Crystal	Symmetry	System	observed	Method	Average volume per atom [Å³ per atom]
LaNi2Al3	P6/mmm	-	LaNi2Al3 (Cmcm): volume 17.06 Å³/atom (diffraction)	DFT-LDA	16
Br3H4NSn	R3	-	-	GAM	24
Al2AsP	P-4m2	pressurized to 2 GPa	-	GGA-PBEsol	21
AgCuSn	I4/mmm	-	-	PET-OMAD-S (machine-learned potential)	18